compound	symmetry	case	expt.	functional	remark	result
TaCoO3	R-3	-	-	DFT-PBEsol	-	B0 162 GPa
Na2FrAsS4	I-42m	biaxially strained by +1.5% in the (100) plane	-	PET-MAD-S 1.6 (machine-learned potential)	-	strain-induced change in total energy 1.288 meV atom⁻¹; avg. in-plane stress (+ = tension) 0.478 GPa
LaNiZnAl	R3m	-	-	DFT-PBEsol	-	direction-averaged resistivity scaling figure of merit (ρ0λ) 14.45 10⁻¹⁶ Ω m²; basal-plane ρλ 13.17 10⁻¹⁶ Ω m²; product of resistivity and electron mean free path along the c direction 17.92 10⁻¹⁶ Ω m²; νH 0.328; longitudinal wave speed cL in a polycrystal 4.375 km/s; transverse wave speed cT in a polycrystalline solid 2.215 km/s
Pt3Ba	R-3m	-1.5% [11-20] uniaxial strain	-	MACE-MPA-0 (machine-learned potential)	-	strain-induced change in total energy 3.345 meV atom⁻¹; applied uniaxial stress (σ > 0 for tension) -2.857 GPa
In2GaTe2Se	P-3m1	+3% biaxial strain in the (11-20) plane, other dimensions held	-	DFT-r2SCAN	doubtful	near-Fermi-level density of states (DOS, window half-width ≈ 0.2 eV) 0.424 states/eV per atom
cassiterite (SnO2)	-	-	band gap = 3.8 eV (rutile, powder, UV-vis-NIR diffuse reflectance)	B3PW91	-	computed band gap Eg 3.00 eV
InSr3O	Pm-3m	biaxially strained by -2% in the (001) plane	-	HSE03	doubtful	strain-induced change in total energy 3.213 meV atom⁻¹
Sn2Co	I4/mcm	+1.5% [110] uniaxial strain	unstrained Sn2Co (I4/mcm): volume = 18.42 Å³/atom (diffraction)	DFT-r2SCAN	-	average volume per atom 18.2 Å³ per atom
CdMg2CaO4	Cmmm	-	-	r2SCAN+D3(BJ)-ATM	-	lowest zone-center optical phonon frequency (negative if imaginary) 91.90 cm⁻¹; average high-frequency dielectric constant 3.692; static refractive index n(0) averaged over directions 1.922
Sr4GeTeI2	P2/m	+3% [100] uniaxial strain	-	DFT (LDA)	doubtful: the gap is so narrow that the bands may be crossed or inverted	computed band gap Eg 0.12 eV
Mg3Mn3Se4Te2	P3m1	on the lattice of Mg3Zn3Se4Te2	-	DFT-PBEsol	without LO-TO splitting	highest phonon wavenumber at q = 0 (without LO–TO splitting) 299 cm⁻¹
CdLiRbF6	P312	-	-	DFT-PBEsol	-	B0 25 GPa
Ag3SO4F	P-43m	uniaxially strained by -3% along [110], zero transverse strain	-	DFT (LDA)	-	strain-induced change in total energy 3.976 meV atom⁻¹; applied uniaxial stress (σ > 0 for tension) -3.429 GPa
ordered Ba0.5Sr0.5AgP	P-3m1	biaxially strained by -1.2% in the (0001) plane	-	DFT-r2SCAN	-	lowest zone-center optical phonon frequency (negative if imaginary) 76.75 cm⁻¹
Cu3Au-type Mn3Ge	-	biaxially strained by +1% in the (001) plane	-	LAK	-	average volume per atom 16.0 Å³ per atom
ordered Cd0.5Hg0.5BiAs	Pm	-	-	rMS-RPBEl	-	near-Fermi-level density of states (DOS, window half-width ≈ 0.4 eV) 0.363 states/eV per atom; mixing enthalpy with respect to P3m1 HgBiAs and P3m1 CdBiAs 3.219 meV atom⁻¹
BaTe3	P-421m	-	-	DFT-HSE06	doubtful: the result may owe much to the strain of another method's geometry	computed Eg^dir 1.225 eV
ordered Mg0.4Zn0.6Se0.8Te0.2	Imm2	at 8 GPa	-	DFT-HSE06	-	computed band gap Eg 2.64 eV
V2TiN	P4/nmm	-	-	AM05	-	near-Fermi-level density of states (DOS, window half-width ≈ 0.2 eV) 0.768 states/eV per atom
AgSr2As	Fm-3m	-	-	DFT (LDA)	doubtful: the gap is so narrow that the bands may be crossed or inverted	computed Eg^dir 0.241 eV
BiLuBa2O6	R-3	-	-	DFT-r2SCAN	-	static relative permittivity 23.8
FeIr3	R-3m	-	-	PBEsol+SOC	-	near-Fermi-level density of states (DOS, window half-width ≈ 0.4 eV) 1.253 states/eV per atom; maximum site-projected spin moment 2.617 Bohr magnetons; maximum absolute local orbital moment 0.107 Bohr magnetons
InAlSc2YN5	Cm	-	-	DFT (LDA)	-	electron effective mass 0.41 m0
NbHfN2	Pmm2	-	-	DFT-r2SCAN	-	formation enthalpy -1.39 eV/atom